Computed values

1. rock-salt GeS (Fm-3m), at 2 GPa: PET-MAD-S 1.6 (machine-learned potential) mean atomic volume 19.2 Å³/atom; vs expt.: GeS (Pnma) at ambient pressure: volume 20.54 Å³/atom (diffraction)
2. chalcopyrite As2GeZn, -3% [001] uniaxial strain: BLYP mean atomic volume 25.2 Å³/atom; vs expt.: unstrained As2GeZn (I-42d): volume 22.40 Å³/atom (diffraction)
3. Sc4O3S3 (P2/m), at 12 GPa: SevenNet-0 (machine-learned potential) mean atomic volume 13.8 Å³/atom
4. Al4NbNi2Ta (Cm), biaxial ε_∥ = +2.25%, (001) plane: PET-OMat-S (machine-learned potential) mean atomic volume 15.0 Å³/atom